Computed values

NbWMo [P3m1], neutral Mo-on-Nb antisite, 27-atom cell
functional: r²SCAN
mean radial displacement of the defect's first coordination shell (positive outward): -0.020 Å
max. displacement of host atoms: 0.027 Å

cubic ordered Mo0.875W0.125 [#229], neutral molybdenum antisite on the tungsten site, Mo-rich case, periodic cell with 32 atoms
functional: PBEsol
defect formation enthalpy ΔHf: 0.00 eV

Na3I2Br [P-6m2]
functional: PET-OMat-S (machine-learned potential)
mean atomic volume: 32.7 Å3/atom

trigonal In2CO [#156], (11-20) slab, 5.6 Å thick
functional: PBE
surface energy per unit area: 0.94 J m-2

rhombohedral lanthanum indate [#167]
functional: PBEsol
mean atomic volume: 13.9 Å3/atom
lab value: LaInO3 (Pnma): volume 13.97 Å³/atom (295 K, diffraction)

ZrTa3Si2Ge2 [Fmmm]
functional: PET-OMAD-S (machine-learned potential)
remark: doubtful: the cell and its end members may not have kept one structure
mixing energy relative to Zr2SiGe and Ta2SiGe in the Pmmm structure: 11.53 meV atom⁻¹

orthorhombic ZrV2Si6 [#21]
functional: MACE-MPA-0 (machine-learned potential)
Debye temperature derived from elastic moduli: 679.0 K

ZnSiN2 [P3m1]
functional: PET-MAD-S 1.6 (machine-learned potential)
arithmetic mean of the Voigt and Reuss shear moduli: 104.5 GPa
Hill-averaged Young's modulus: 263.8 GPa
elastic constant C11: 335.7 GPa
elastic constant C12: 122.3 GPa
elastic constant C13: 84.77 GPa
elastic constant C33: 407.6 GPa

rock salt strontium sulfide [#225], nitrogen incorporated on the sulfur sublattice, substitution level 1/27
functional: PBEsol
substitution energy E_sub: 4.97 eV

MoWS2Te2 [P-6m2], neutral Te vacancy, under -0.75% of biaxial strain in the (0001) plane (on the ordered crystal's own axes), 24-atom cell
functional: PBE+D3(BJ)
calculated HOMO-LUMO energy gap ΔEHL: 0.000 eV

SnGeSi2O8 [Pm]
functional: PBEsol
mean atomic volume: 9.3 Å3/atom

BaSr2MgGe2O8 [P-3m1], P substituting for O (2-fold site), 1 in 16
functional: LDA
net μ_spin per cell: 1 μB
highest spin moment of any atom: 0.602 μB

TiMoSi4 [F222], (110) surface, 4.1 Å film
functional: PBEsol
remark: doubtful: it includes the strain energy of another functional's geometry
surface energy per unit area: 2.49 J m-2

trigonal ordered AlP0.5As0.5 [#156], (11-20) slab, 11.8 Å thick
functional: PBEsol
average nearest-neighbor distance: 2.371 Å
height difference between the highest and lowest nuclei in the film: 10.48 Å
shortest interatomic distance d_min: 2.308 Å

MnAu2Al [Fm-3m], (110) surface, 4.5 Å film
functional: LDA
calculated bandgap: 0.00 eV

cubic double perovskite Ba2CaOsO6, (110) slab, 6.0 Å thick
functional: PBE
CBM depth below vacuum: 3.02 eV

Cu [Fm-3m], Hf substituting for Cu, 1 in 27
functional: vdW-DF
remark: doubtful: it includes the strain energy of another functional's geometry
substitution energy E_sub: 0.28 eV

Sb3GaSe4Te2, neutral Te-on-Sb antisite (next to 6 Se) in a sheet, 20-atom cell, from the pure elements
functional: PBE
defect formation enthalpy ΔHf: 1.16 eV

chalcopyrite silver gallium sulfide [#122]
functional: mBJ
calculated bandgap: 2.07 eV
lab value: band gap 2.75 eV (298 K)

monoclinic KSb2 [#12], strontium incorporated on the potassium sublattice, dopant: Sr, 16.7%
functional: r²SCAN
a-axis lattice constant: 13.22 Å
unit cell dimension b: 4.229 Å
lattice parameter c: 8.400 Å
mean dopant-site bond length (CN = 11): 3.814 Å
per-atom volume change ΔV/V0: -2.388 %

diamond (carbon), (110) slab, 10.1 Å film with H-terminated surfaces
functional: HSE06@PBE
calculated minimum vertical band gap: 2.845 eV
lab value: bulk C (Fd-3m): smallest direct gap 7.3 eV (ultraviolet reflectance with Kramers-Kronig analysis)

WMo, (001) film, about 9 Å thick ({110} on the underlying cubic axes), with Ta for the outermost Mo
functional: LDA
workfunction: 5.29 eV

Ge2Sb2Te5 [Cm]
functional: PBEsol
mean atomic volume: 29.9 Å3/atom

trigonal WMoSTe3 [#156], neutral tellurium vacancy (site 2 of 3), 24 atoms per supercell
functional: HSE06
calculated largest gap near EF: 0.613 eV
calculated HOMO-LUMO energy gap ΔEHL: 0.613 eV